Computed values

HSE gives LaICl2 (P21/m, monoclinic) a computed band gap of 4.08 eV.
r²SCAN predicts that Be2CuBS4 (Pmn21, orthorhombic) has a density of 3.21 g/cm³, an energy above competing phases of 5 meV/atom and a cohesive energy of 4.52 eV/atom.
DD-r2SCANH with spin-orbit coupling gives KSrTaO4 (I4mm) a computed band gap of 4.66 eV.
r²SCAN gives proton-ordered ice Ic (H2O) (remark: without LO-TO splitting) a highest zone-center phonon frequency of 3377 cm⁻¹. In experiments on H2O (I41/amd), the highest zone-centre phonon is 3477 cm⁻¹ (powder, 100 K, Raman scattering).
r2SCAN+rVV10 predicts that Mg3SbN (Pm-3m, cubic) has a lowest optical vibration at Γ of 159 cm⁻¹, a highest vibration at Γ, with the longitudinal shift of 536 cm⁻¹ and a mean frequency of the polar vibrations of 192 cm⁻¹.
a learned potential, at 300 K with vibrations, on a structure that the potential relaxed and DFT didn't gives A15 SnZr3 (Pm-3n, cubic) a volume at 300 K with vibrations by a learned potential of 22.06 Å³ per atom. In experiments on it, the volume is 22.31 Å³/atom (diffraction).
r²SCAN predicts that Na3TaO4 (C2/m) has a static dielectric constant of 6.6.
r2SCAN+rVV10 predicts that Ba4HgSn6 (P-6m2) has a formation energy of -0.71 eV per atom.